DFT results

Within GGA-PBEsol, Hg5S2Se2Te in R3m is found to have an elastic constant C$_{44}$ of 11.83 GPa, a ν (Hill average) of 0.374, a polycrystalline longitudinal sound velocity of 2.977 km/s, an aggregate shear-wave velocity V$_{S}$ of 1.336 km/s and a θ$_{D}$^el of 146.9 K. Within HSE, Ni$_{2}$AgZn intermetallic in P4/mmm is found to have a computed energy gap of 0.00 eV. Within EAM (force field), Pt$_{2}$AgCu intermetallic in P4mm is found to have a frequency of the lowest Γ-point optical mode (negative values denote imaginary frequencies) of 84.64 cm-1. LuInF4 in C2/c was studied in PET-MAD-S 1.6 (machine-learned potential), where its frequency of the lowest Γ-point optical mode (negative values denote imaginary frequencies) equals 28.30 cm-1. Within LAK, the palladium silver oxide PdAgO$_{2}$ in Pmmm (-1% biaxial strain in the (001) plane) is found to have a DOS near E$_{F}$ (about ±0.2 eV) of 0.431 states/eV per atom, a mean Fermi speed of 3.209 10⁵ m/s, a ΔE vs. the undeformed cell of 1.629 meV atom⁻¹ and an average in-plane stress (tensile positive) of -1.523 GPa. Within r²SCAN, C$_{2}$CdSiZr$_{4}$ in P$\bar{6}$m2 is found to have a DOS near E$_{F}$ (about ±0.2 eV) of 0.446 states/eV per atom. the gold aluminum telluride AuAlTe$_{2}$ in R$\bar{3}$m was studied in GGA-PBEsol, where its G$_{H}$ equals 11.70 GPa, its Hill Young's modulus E$_{H}$ equals 32.54 GPa, its elastic constant C$_{11}$ equals 60.84 GPa, its elastic constant C$_{12}$ equals 24.23 GPa and its elastic constant C$_{13}$ equals 32.39 GPa. AlBaN$_{3}$Si in P2$_{1}$ was studied in vdW-DF-cx (remark: doubtful: it includes the strain energy of another functional's geometry), where its ΔE$_{f}$ equals -1.39 eV atom⁻¹. InO$_{3}$Sb in Pna2$_{1}$ was studied in SCAN+rVV10, where its CBM effective mass equals 1.33 m_0. the yttrium oxide YO$_{2}$ in Immm was studied in GGA-PBEsol (remark: without LO-TO splitting), where its ω$_{max}$(Γ) equals 890 cm-1. Ta$_{5}$W intermetallic in C2/m was studied in r²SCAN, where its atomic volume equals 17.6 Å³ per atom. Within GW (G0W0@PBE), the lithium tantalum oxide Li$_{7}$TaO$_{6}$ in R3 (+2.4% uniaxial strain along [0001], other dimensions held) is found to have a computed min. direct gap of 6.896 eV. Within AM05, AlNOZn in Pmc2$_{1}$ is found to have a computed min. direct gap of 2.403 eV. Be3Zn2SeTe4 in R3m (-0.75% uniaxial strain along [11-20]) was studied in HSE, where its computed min. direct gap equals 2.167 eV. Within GGA-PBEsol, the calcium magnesium telluride Ca$_{2}$MgTe$_{3}$ in P$\bar{3}$m1 is found to have a static dielectric constant ε$_{0}$ of 14.8. CaPt$_{3}$Cu$_{2}$ intermetallic in P6/mmm was studied in HSE, where its elastic constant C$_{44}$ equals 53.82 GPa, its ν (Hill average) equals 0.297, its polycrystalline longitudinal sound velocity equals 4.400 km/s, its aggregate shear-wave velocity V$_{S}$ equals 2.365 km/s and its θ$_{D}$^el equals 305.2 K. Within vdW-DF, Ta2P3 in P-6m2 is found to have an atomic volume of 17.8 Å³ per atom. the iridium germanide IrGe in R$\bar{3}$m was studied in PET-OMAD-S (machine-learned potential), where its atomic volume equals 16.6 Å³ per atom. In experiments on IrGe (Pnma), the volume is 15.37 Å³/atom (diffraction). Within GGA-PBEsol, the hafnium tantalum niobium sulfide Hf$_{2}$TaNb$_{5}$S$_{12}$ in P1 is found to have a ΔE$_{f}$ of -1.19 eV atom⁻¹. Within GGA-PBEsol, Cu$_{2}$In$_{2}$S$_{2}$Se$_{3}$Zn in Cm (remark: without LO-TO splitting) is found to have an ω$_{max}$(Γ) of 327 cm-1. Within HSE06+D3, Br$_{3}$Cl$_{2}$IY$_{2}$ in P1 is found to have an average distance from I to its 2 nearest neighbors of 3.015 Å. ordered In$_{0.5}$Al$_{0.5}$N in P3m1 (+0.5% biaxial strain in the (11-20) plane) was studied in r²SCAN, where its atomic volume equals 13.0 Å³ per atom. Sr3PBr3 in Pm-3m was studied in HISS, where its CBM effective mass equals 0.41 m_0. Sc2GaAl2N5 in I-4m2 was studied in PET-OMAD-S+D3(BJ) (machine-learned potential), where its G$_{H}$ equals 59.84 GPa, its Hill Young's modulus E$_{H}$ equals 161.1 GPa, its elastic constant C$_{11}$ equals 305.6 GPa, its elastic constant C$_{12}$ equals 77.27 GPa, its elastic constant C$_{13}$ equals 146.6 GPa and its elastic constant C$_{33}$ equals 222.0 GPa. Within r2SCAN+rVV10, the niobium tungsten selenide NbWSe$_{4}$ in Cm (on the lattice of NbWTe4) is found to have a computed energy gap of 0.00 eV. Within r²SCAN, the barium copper hafnium sulfide Ba$_{2}$Cu$_{2}$HfS$_{5}$ in C2/m is found to have a mean nearest-neighbour (NN) separation for sulfur of 2.314 Å. Ta$_{4}$NbW intermetallic in Amm2 was studied in HSE, where its computed energy gap equals 0.00 eV. Within r²SCAN, Y2Mn4Sn3Si in Amm2 (remark: not the ground state; doubtful: the cells may be in different spin or electronic states, so their differences needn't come from the stated change) is found to have a maximum zone-centre vibrational frequency of the computational cell of 344.2 cm-1. HgSeTe$_{4}$Zn$_{4}$ in I$\bar{4}$ was studied in Stillinger-Weber (force field), where its G$_{H}$ equals 23.71 GPa, its Hill Young's modulus E$_{H}$ equals 63.05 GPa, its elastic constant C$_{11}$ equals 90.56 GPa, its elastic constant C$_{12}$ equals 46.72 GPa, its elastic constant C$_{13}$ equals 48.88 GPa and its elastic constant C$_{33}$ equals 85.17 GPa. Within DFT-LDA, Zn5SSe4 in I-4m2 (remark: doubtful: it includes the strain energy of another functional's geometry) is found to have a ΔE$_{f}$ of -0.69 eV atom⁻¹. MgNb$_{2}$Rh$_{3}$ intermetallic in P4/mmm was studied in PET-OMat-S (machine-learned potential), where its atomic volume equals 15.8 Å³ per atom. the potassium scandium sulfide KScS$_{2}$ in R$\bar{3}$m was studied in GGA-PBEsol, where its atomic volume equals 22.3 Å³ per atom. As measured, it has a volume of 22.76 Å³/atom (292 K, diffraction).